C12H8O4 (P-1): calculated and measured properties

### Volume
| source | value | notes |
|---|---|---|
| expt. | 9.79 Å³/atom | diffraction |
| r²SCAN+rVV10 | 9.06 Å³/atom | calculated |